Computed values

r2SCAN run on perovskite SrIrO3 (space group Pnma) finished: bulk modulus = 189 GPa [lab value: bulk modulus 187.1 GPa]
r2SCAN+rVV10 run on rhombohedral LiAsF6 (space group R-3) finished: bulk modulus = 29 GPa
r2SCAN run on Ni6Pd8In (space group Fmmm) finished: bulk modulus = 182 GPa
r2SCAN+U run on orthorhombic Ti2OsO6 (space group Pmn2_1) finished: bulk modulus = 247 GPa
LDA run on Co3Ni4Pt (space group P4/mmm) finished: bulk modulus = 263 GPa
r2SCAN+rVV10 run on trigonal NaLiSrS2 (space group P3m1) finished: bulk modulus = 43 GPa
r2SCAN+U run on monoclinic Mg13Cd2Zn3Ni3O21 (space group Cm) finished: bulk modulus = 173 GPa
r2SCAN run on hexagonal CoBe2 (space group P6/mmm) finished: bulk modulus = 167 GPa
r2SCAN run on triclinic Rb4Ti2NH2OF15 (space group P1) finished: bulk modulus = 19 GPa
r2SCAN run on Cs4LiMgFe2(CN)12 (space group R-3m) finished: bulk modulus = 35 GPa
r2SCAN+U run on Y4Co3IO14 (space group R-3m) finished: bulk modulus = 170 GPa
r2SCAN run on tetragonal NdFeSi (space group P4/nmm) finished: bulk modulus = 78 GPa
r2SCAN run on low-temperature Li3AsO4 finished: bulk modulus = 71 GPa
PBEsol run on tetragonal MnNb15O11 (space group P4/mmm) finished: bulk modulus = 242 GPa
r2SCAN run on rhombohedral MnCN2 (space group R-3m) finished: bulk modulus = 103 GPa
r2SCAN run on orthorhombic Mo16Co13Si19 (space group Amm2) finished: bulk modulus = 269 GPa
r2SCAN run on orthorhombic Mn5CoGe2 (space group Amm2) finished: bulk modulus = 96 GPa
r2SCAN run on tetragonal Li3Co2As2Cl (space group I4/mmm), no spin finished: bulk modulus = 53 GPa
r2SCAN run on orthorhombic MnFeRu2 (space group Pmm2) finished: bulk modulus = 203 GPa
r2SCAN run on rhombohedral MgReO3 (space group R3c) finished: bulk modulus = 209 GPa
r2SCAN+rVV10 run on orthorhombic KAuTe (space group Pmma) finished: bulk modulus = 21 GPa
r2SCAN+U run on orthorhombic MgZn2FeSn2O8 (space group P222_1) finished: bulk modulus = 159 GPa
r2SCAN run on cubic ZrNbF6 (space group Fm-3m) finished: bulk modulus = 79 GPa
r2SCAN run on cubic Mn7ScS8 (space group Fm-3m) finished: bulk modulus = 87 GPa
r2SCAN run on KMn2P2 (space group I4/mmm) finished: bulk modulus = 31 GPa
r2SCAN+rVV10 run on orthorhombic CaCdSnGeTe4 (space group Pmmm) finished: bulk modulus = 49 GPa
r2SCAN run on rock-salt LaO, no spin finished: bulk modulus = 135 GPa
r2SCAN run on tetragonal Nb4MoN3 (space group I4mm) finished: bulk modulus = 288 GPa
r2SCAN+U run on trigonal FeV(BO3)2 (space group P312) finished: bulk modulus = 194 GPa
r2SCAN run on monoclinic Co3Si5 (space group C2/m) finished: bulk modulus = 211 GPa
r2SCAN run on Ga2IrO6 (space group C2) finished: bulk modulus = 200 GPa
r2SCAN run on hexagonal ThSe2 (space group P-62m) finished: bulk modulus = 91 GPa